| Compound | Space group | measured | Functional | Shear modulus of elasticity [GPa] | Young's modulus (Y) [GPa] | ν | D_calc [g/cc] | Bulk modulus under hydrostatic loading [GPa] | Universal anisotropy index A^U |
|---|---|---|---|---|---|---|---|---|---|
| V4P2N | Pbam | - | r²SCAN | 120 | 301 | 0.25 | 5.63 | 192 | 0.69 |
| ordered Sc₃Se₀.₅S₁.₅ | P2₁/m, #11 | - | r²SCAN | 45.6 | 117 | 0.28 | 3.76 | 86.1 | 0.48 |
| Mg30AlVO32 | P4/mmm | - | r²SCAN+U | 127 | 304 | 0.19 | 3.66 | 165 | 0.17 |
| Cs₃Zr₂I₉ | P6₃/mmc, #194 | - | r²SCAN+rVV10 | 6.9 | 17.8 | 0.29 | 4.84 | 14.1 | 0.56 |
| AuZn₅ | P-62m, #189 | - | r²SCAN | 55.2 | 142 | 0.29 | 9.99 | 112 | 0.09 |
| Cu₂InTe₃ | Cc, #9 | - | r²SCAN+rVV10 | 17.2 | 46.7 | 0.36 | 6.21 | 56.1 | 0.89 |
| Ti₃Ga₂ | P4/mbm, #127 | - | r²SCAN | 74.2 | 185 | 0.25 | 5.71 | 121 | 1.5 |
| pyrochroite manganese hydroxide | - | density 3.258 g/cm³ (pyrochroite, 291 K, specific gravity), bulk modulus 41 GPa (powder, neutron diffraction under pressure) | r²SCAN+U+rVV10 | 32.8 | 82.7 | 0.26 | 3.38 | 53.2 | 0.52 |
| Zn₂PdF₈ | C2/m, #12 | - | r²SCAN | 25.4 | 69.0 | 0.36 | 4.96 | 80.0 | 1.7 |
| NbVMo₃ | Cmcm, #63 | - | r²SCAN | 88.4 | 236 | 0.33 | 9.24 | 238 | 0.71 |
| BaIr₂P₂ | I4/mmm, #139 | - | r²SCAN | 56.4 | 144 | 0.28 | 9.70 | 102 | 1.8 |
| orthorhombic niobium oxyphosphate | Pnma, #62 | - | r²SCAN | 60.1 | 159 | 0.32 | 3.31 | 150 | 0.26 |
| ScAlB₄ | Cmmm, #65 | - | r²SCAN | 156 | 368 | 0.18 | 3.41 | 189 | 1.1 |
| VW₅Ir₆ | Immm, #71 | - | r²SCAN | 194 | 491 | 0.27 | 20 | 349 | 0.77 |
| Sn₂SbTe | I4₁/amd, #141 | - | r²SCAN+rVV10 | 27.7 | 70.8 | 0.28 | 6.79 | 53.0 | 2.1 |
| FePdPt₆ | P4/mmm, #123 | - | r²SCAN | 83.0 | 224 | 0.35 | 18.6 | 247 | 0.44 |
| Mo₂CoNi | Pmm2, #25 | - | r²SCAN | 87.8 | 234 | 0.34 | 9.95 | 237 | 1.7 |
| NiCoTe₆ | R-3, #148 | - | r²SCAN | 22.9 | 61.9 | 0.35 | 7.72 | 69.0 | 2.4 |
| SrCuScTe₂S | Cmcm, #63 | - | r²SCAN | 32.9 | 81.9 | 0.24 | 5.36 | 52.9 | 0.14 |
| Ca₂InRuO₆ | C2/m, #12 | - | r²SCAN | 63.6 | 169 | 0.33 | 5.30 | 163 | 0.68 |
| Zr2TiNi4P4 | Pm | - | r²SCAN | 90.7 | 230 | 0.27 | 6.28 | 166 | 0.18 |
| DyWO₄Cl | C2/m, #12 | - | r²SCAN | 19.9 | 55.3 | 0.39 | 6.11 | 79.2 | 15 |
| AgIn₅Se₈ | P-42m, #111 | - | r²SCAN+rVV10 | 15.3 | 39.8 | 0.30 | 5.52 | 33.4 | 1.4 |
| BaCa₂Mg₂In₂ | R-3m, #166 | - | r²SCAN | 22.0 | 52.4 | 0.19 | 3.55 | 27.4 | 0.26 |